First-principles data

N12 run on FeCoHfSi2 in I-4m2 finished: mean density of states in a window of roughly ±0.4 eV centred on E_F = 0.543 states/eV per atom
DFT-PBEsol run on Zr4Co7Ge3Si3 in R3m, neutral Zr vacancy (13-fold site), 34-atom cell (remark: doubtful: the average over energy may be far from the value at the Fermi level itself, and can even change the other way) finished: mean density of states in a window of roughly ±0.4 eV centred on E_F = 0.536 states/eV per atom
optPBE-vdW run on A15 Ti₃Pd finished: mean density of states in a window of roughly ±0.4 eV centred on E_F = 1.390 states/eV per atom
MS-B86bl run on TiVN in P21/c finished: mean density of states in a window of roughly ±0.4 eV centred on E_F = 0.550 states/eV per atom
DFT-PBEsol run on Ba2CoVO6 in Fm-3m (remark: doubtful: the run may have ended in a false, metastable or unconverged electronic or spin state) finished: mean density of states in a window of roughly ±0.4 eV centred on E_F = 0.457 states/eV per atom, spin polarization near E_F = -38.44 %, polycrystalline shear modulus in the Voigt-Reuss-Hill approximation = 62.36 GPa, VRH Young's modulus = 150.9 GPa, single-crystal elastic constant C11 = 119.6 GPa, single-crystal elastic constant C12 = 70.43 GPa
DFT (LDA) run on cubic IrPtSi in F4̄3m, cubic, neutral native silicon interstitial, 48-atom supercell finished: mean density of states in a window of roughly ±0.4 eV centred on E_F = 0.241 states/eV per atom
SOGGA11 run on Mg4YAu5 in P4/mmm, Ga substituting for Au (site 1 of 3), 1 in 20 finished: mean density of states in a window of roughly ±0.4 eV centred on E_F = 0.365 states/eV per atom
rMS-RPBEl run on La2Cu3Ga4Ge in P-4m2, neutral Cu vacancy (4-fold site), 40-atom cell finished: mean density of states in a window of roughly ±0.4 eV centred on E_F = 0.406 states/eV per atom
DFT-PBEsol run on hexagonal Mg₂PdGa₃ in P6₃/mmc, hexagonal finished: mean density of states in a window of roughly ±0.4 eV centred on E_F = 0.274 states/eV per atom
HISS run on tetragonal Rh₂NiAl in P4/mmm, tetragonal finished: mean density of states in a window of roughly ±0.4 eV centred on E_F = 0.541 states/eV per atom
DFT-PBEsol run on CuAl₂O₄ spinel finished: mean density of states in a window of roughly ±0.4 eV centred on E_F = 0.485 states/eV per atom, spin polarization near E_F = -69.99 %, maximum spin magnetic moment on a single atom = 0.632 μ_B
DFT-HSE06 run on Co2FeAl in Fm-3m finished: mean density of states in a window of roughly ±0.4 eV centred on E_F = 0.420 states/eV per atom, spin polarization near E_F = -38.32 %, maximum spin magnetic moment on a single atom = 3.164 μ_B [measured: CoFe0.5Al0.5 (Pm-3m): ordered moment 2.68 μB (film, 10 nm, for Fe, 300 K, XMCD sum rules)]
DFT (LDA) run on fluorite-type PtIn₂, sodium replacing platinum, 1/8 substitution finished: mean density of states in a window of roughly ±0.4 eV centred on E_F = 0.414 states/eV per atom
DFT-r2SCAN run on tetragonal Ba₂TiRuO₆ in P4/mmm, tetragonal finished: mean density of states in a window of roughly ±0.4 eV centred on E_F = 0.173 states/eV per atom, spin polarization near E_F = -50.74 %, maximum spin magnetic moment on a single atom = 1.116 μ_B
MS1 run on trigonal Hf₂Ni₄ZnAl in P3̄m1, trigonal finished: mean density of states in a window of roughly ±0.4 eV centred on E_F = 0.577 states/eV per atom
DFT-r2SCAN run on cubic Nb₃Ru in Pm3̄n, cubic, neutral carbon interstitial, 32-atom supercell finished: mean density of states in a window of roughly ±0.4 eV centred on E_F = 0.690 states/eV per atom
DFT-PBEsol run on orthorhombic Sc₃HfCo₄ in Pmmm, orthorhombic finished: mean density of states in a window of roughly ±0.4 eV centred on E_F = 0.570 states/eV per atom, spin polarization near E_F = 16.83 %, maximum spin magnetic moment on a single atom = 0.500 μ_B
DFT-PBEsol run on tetragonal Nb₂VAu₂ in I4/mmm, tetragonal, neutral niobium-on-vanadium antisite defect, 25-atom supercell finished: mean density of states in a window of roughly ±0.4 eV centred on E_F = 0.700 states/eV per atom
r²SCAN+SOC run on ScHf2Co4Si4 in C2/m, Zr substituting for Hf, 1 in 6 finished: mean density of states in a window of roughly ±0.4 eV centred on E_F = 0.601 states/eV per atom
DFT-r2SCAN run on MoSi2-type Au₂Al finished: mean density of states in a window of roughly ±0.4 eV centred on E_F = 0.225 states/eV per atom
DFT (LDA) run on Zr5Co2Ga in I4/mcm, Zn substituting for Ga, 1 in 4 finished: mean density of states in a window of roughly ±0.4 eV centred on E_F = 1.218 states/eV per atom
rev-vdW-DF2 run on hexagonal CaYPt₄Sn₂ in P6̄m2, hexagonal finished: mean density of states in a window of roughly ±0.4 eV centred on E_F = 0.489 states/eV per atom
DFT-PBEsol run on GeSiC3 in Cm finished: mean density of states in a window of roughly ±0.4 eV centred on E_F = 0.141 states/eV per atom
BEEF-vdW run on cubic NbRu₂Al in Fm3̄m, cubic, lead replacing ruthenium, 1/16 substitution finished: mean density of states in a window of roughly ±0.4 eV centred on E_F = 0.434 states/eV per atom